## L12 AlCu3
BEEF-vdW results
mean atomic volume: 12.8 Å³ per atom

## Mn2Pt3Cu (P4/mmm)
GGA-PBEsol results
mean atomic volume: 13.6 Å³ per atom

## Cd4ZnS2Se3 (R3m), biaxial ε∥ = +2%, (0001) plane
PET-OMAD-S (machine-learned potential) results
mean atomic volume: 26.2 Å³ per atom

## BaLiSb (P4/nmm)
PET-MAD-S 1.6 (machine-learned potential) results
mean atomic volume: 30.9 Å³ per atom
experiment: BaLiSb (P63/mmc): volume = 31.22 Å³/atom (293 K, diffraction)

## HgMg5S2Se2Te2 (P1)
HSE results
mean atomic volume: 27.7 Å³ per atom

## 3R-WS2 (R3m)
DFT-LDA results
mean atomic volume: 17.0 Å³ per atom
experiment: volume = 17.74 Å³/atom (diffraction)

## AgLaTe (P4/nmm), [100] axis strained uniaxially by -1.5%
r²SCAN results
mean atomic volume: 29.6 Å³ per atom

## BaCuSbSe3 (P21/m)
GGA-PBEsol results
mean atomic volume: 26.4 Å³ per atom

## SnGeSTe (Cm)
r²SCAN results
mean atomic volume: 27.1 Å³ per atom

## PSe2 (C2)
r2SCAN+D4 results
mean atomic volume: 26.7 Å³ per atom

## WNb2TiN4 (P3m1)
PET-OMAD-S (machine-learned potential) results
mean atomic volume: 10.2 Å³ per atom

## ZrNbTa2Ge2 (P4mm)
PET-OMAD-S (machine-learned potential) results
mean atomic volume: 17.5 Å³ per atom